With LDA, we obtain for CeZrNi4 (F-43m) (+3% uniaxial strain along [111]) a volume of 13.9 Å³/atom.

Calculations on Sn₃Ge₃Si₂ (P3m1, #156) with r²SCAN (remark: doubtful: the gap is so narrow that the bands may be crossed or inverted) yield a calculated smallest direct gap of 0.388 eV.

Calculations on VTaO4 (I41md) (-1% biaxial strain in the (001) plane) with GGA-PBEsol yield a volume of 10.7 Å³/atom.

Calculations on Ba₂RuNbO₆ (P4/mmm, #123) with r²SCAN (remark: doubtful: it includes the strain energy of another functional's geometry) yield an energy of formation of -2.61 eV/atom.

Calculations on Ga2AlPAs2 (P3m1) with GGA-PBEsol yield a bulk modulus of 75 GPa.

Calculations on Na2MgSe2 (Ibam) (-1.2% uniaxial strain along [001]) with LDA yield a volume of 23.9 Å³/atom.

With LDA, we obtain for PbSi₃C₃Sn (P3m1, #156) (uniaxial strain ε = +1.5% along [112̄0]) (remark: doubtful: the cells may differ in a second way, such as a distortion that only some of them made, so their differences needn't come from the stated change) a density of states within about 0.4 eV of the Fermi level of 0.208 states/eV per atom.

Calculations on TiGeO₄ (Cmmm, #65) (under biaxial strain of +1% in the (010) plane, other dimensions fixed) with HSEsol yield a calculated band gap of 2.73 eV.

When BaSrTi2O6 (alloy, Pm-3m) is measured, the smallest direct gap is 3.96 eV (film, optical transmittance). With HSE, we obtain for BST 50/50 (BaSrTi₂O₆) (P4/mmm, #123) (strained +4.5% in shear between [110] and [001]) a calculated smallest direct gap of 3.361 eV.

With r²SCAN+rVV10, we obtain for magnesium cobaltite (MgCo₂O₄) (Pmmn, #59) (biaxially strained by -2.4% in the (100) plane) (remark: doubtful) a hole mass (harmonic mean over directions) of 3.190 m_e.

Calculations on Ba₂YInTe₅ (Cmc2₁, #36) with PET-OMAD-S (machine-learned potential) yield an energy of formation of -1.30 eV/atom.

Calculations on VNbAs₂Cl₂ (P2/m, #10) with PET-OMat-S (machine-learned potential) yield a volume of 21.1 Å³/atom.

With rigid-ion Morse (force field), we obtain for BaAl₂ZrO₆ (I4̄2m, #121) a volume of 10.8 Å³/atom.

Calculations on Ba₂AlSbO₆ (P4/mmm, #123) with HSEsol yield a calculated smallest direct gap of 2.268 eV.

Calculations on AlFe₃O₆ (R3, #146) with PET-OMat-S (machine-learned potential) (remark: without LO-TO splitting) yield a top optical phonon of 649 cm-1.

Calculations on PbSrZr₂O₆ (P4/mmm, #123) with GGA-PBEsol yield an energy relative to the Cmmm structure of 34.61 meV/atom.